We ran hybrid DFT (HSE06) on HfW2O8 (C2/c) and found that its formation enthalpy is -2.50 eV/atom.

We ran Boltzmann equation in the hybrid HSE06 on NdCrOS2 (C2/m) (remark: without scattering by spins) and found that its ratio of largest to smallest principal lattice thermal conductivity at 300 K from the phonon Boltzmann equation at the HSE06 level is 1.97, its κL along the lowest-κ direction at 300 K (HSE06, BTE) is 6.11 W m⁻¹ K⁻¹ and its orientation-averaged phonon thermal conductivity at 300 K calculated with the HSE06 hybrid functional is 8.4 W m⁻¹ K⁻¹.

We ran DFT (r2SCAN) on VB3 (C2/m) and found that its D_calc is 4.49 g/cm³, its formation energy ΔEcp relative to the most competing phases is 35 meV atom⁻¹, its cohesive energy is 6.36 eV/atom and its DOS(EF) is 0.18 per eV per atom.

We ran DFT (r2SCAN) on AgTaSi2O7 (P4bm) and found that its V/N is 13.7 Å3/atom.

When Pt2TeSe (R3m) is calculated with DFT (r2SCAN), the V/N is 21.9 Å3/atom.

We ran r2SCAN+rVV10 on Ta3W2Sb (Pmm2) and found that its formation enthalpy is -0.03 eV/atom.

We ran DFT-PBEsol on Ag3Cd3In (Ama2) and found that its elastic shear modulus is 24 GPa and its Young modulus is 66 GPa.

We ran G₀W₀@r2SCAN on Y3Se4 (C2/m) (start: r²SCAN) and found that its G0W0 quasiparticle lifetime of electrons 2 eV above the Fermi level is 3.2 fs, its electron inelastic mean free path λ at 2 eV in the G0W0 approximation is 1.2 nm and its electron inelastic mean free path λ at 5 eV in the G0W0 approximation is 0.7 nm.

We ran r2SCAN, harmonic on RuPdAs6 (Pn-3) and found that its lowest Γ-point optical phonon frequency (r2SCAN, negative if imaginary) is 79 1/cm, its maximum Γ-point phonon frequency ω_max (r²SCAN, no non-analytic term correction) is 287 1/cm, its lowest phonon frequency at cell-doubling wave vectors from r2SCAN (negative values denote imaginary modes) is 59 1/cm, its largest imaginary phonon frequency (r2SCAN, given as negative, 0 if none) is 0 1/cm, its maximum phonon frequency (r2SCAN) is 287 1/cm and its mode-averaged phonon frequency ω_avg from the r2SCAN meta-GGA is 194 1/cm.

We ran HSE06 with spin-orbit coupling where it matters, over all directions on Sr4Sb2Se (Cc) (carriers: both) and found that its average electron effective mass is 0.34 m0.

We ran DFT (r2SCAN) on Hf2CuGa5 (P4/mmm) and found that its calculated band gap is 0.00 eV.

When AlZr6N4 (Cmcm) is calculated with DFT (r2SCAN), the B0 is 189 GPa.

When HoNi2RuB2 (Cmmm) is calculated with DFT-PBEsol, the V/N is 11.3 Å3/atom.

We ran DFT (r2SCAN) on Ga2MoO6 (P42/mnm) and found that its D_calc is 5.93 g/cm³, its formation energy ΔEcp relative to the most competing phases is 72 meV atom⁻¹ and its cohesive energy is 5.16 eV/atom.

We ran r2SCAN+rVV10 on realgar (As4S4) and found that its B0 is 14 GPa. Experiment gives it a bulk modulus of 8.1 GPa (energy-dispersive X-ray diffraction).

We ran strained cells' stresses (r2SCAN) on HgZn2Sb3 (P21/c) and found that its longitudinal modulus used as AMSET input is 77 GPa.

We ran DFT (r2SCAN) on ScAlO3 (P63mc) and found that its B0 is 213 GPa. Experimentally, ScAlO3 (GdFeO3-type perovskite, Pnma) has a bulk modulus of 218 GPa (isothermal, from high-pressure compression).

We ran DFT (r2SCAN) on BeWO4 (I41/amd) and found that its V/N is 9.0 Å3/atom.

When NaCuAl2Te4 (Pc) is calculated with r2SCAN+rVV10, the B0 is 42 GPa.

We ran hybrid DFT (HSE06) on CuMgInTe3 (Cm) and found that its calculated smallest direct gap is 1.42 eV.

When TiTaO4 (P21/c) is calculated with DFT (r2SCAN), the magnetic moment is 0.00 μ_B/atom.

We ran G₀W₀@r2SCAN (with r2SCAN's spin-orbit coupling added) on TlLa2NbMo2O12 (P-1) and found that its minimum vertical band gap from one-shot GW with spin-orbit coupling is 5.04 eV and its calculated energy difference between the lowest direct and fundamental quasiparticle gaps (G₀W₀ including spin–orbit coupling) is 0.08 eV.

We ran DFT (r2SCAN) on MgZrSb (Pnma) (remark: the magnetic order is undecided) and found that its magnetic moment is 0.24 μ_B/atom.

When MoS2 (P63/mmc) (temperature: 300) is calculated with r2SCAN+rVV10, the largest eigenvalue of κ_lat (r2SCAN, phonon BTE, T = 300 K) is 99.93 W m⁻¹ K⁻¹, the isotropic average of the lattice thermal conductivity tensor at 300 K without isotopic disorder (phonon Boltzmann equation, r2SCAN meta-GGA) is 81.45 W m⁻¹ K⁻¹, the four-phonon contribution to the total scattering rate of heat-carrying phonons at 300 K (BTE, r2SCAN) is 1.7 %, the phonon MFP at 50% of cumulative κL at 300 K from the Boltzmann transport equation with r2SCAN is 157.2 nm, the lattice thermal conductivity along the a axis at 300 K from the Boltzmann transport equation with r2SCAN is 99.93 W m⁻¹ K⁻¹ and the b-axis κl at T = 300 K obtained by solving the BTE with the r²SCAN functional is 99.93 W m⁻¹ K⁻¹. In the lab, it shows a thermal conductivity of 110 W/(m K) (in the basal plane, 295 K, time-resolved magneto-optic Kerr effect).